Computed values

crystal; space group; case; lab value; method; volume [Å³ per atom]
rhombohedral tungsten(IV) sulfide; -; (0001) biaxial strain, ε = +4.5%; unstrained WS2 (R3m): volume = 17.74 Å³/atom (diffraction); PET-OMat-S+D3(BJ) (machine-learned potential); 18.8
NbHfAl; Imma; -; -; HSEsol; 18.5
Rb2NaAgTiSe4; C222; at 8 GPa; -; r2SCAN+D3(BJ)-ATM; 24.5
Ag2CuSiTe4; I-42m; uniaxially strained by +2% along [001]; -; DFT (PBEsol); 27.8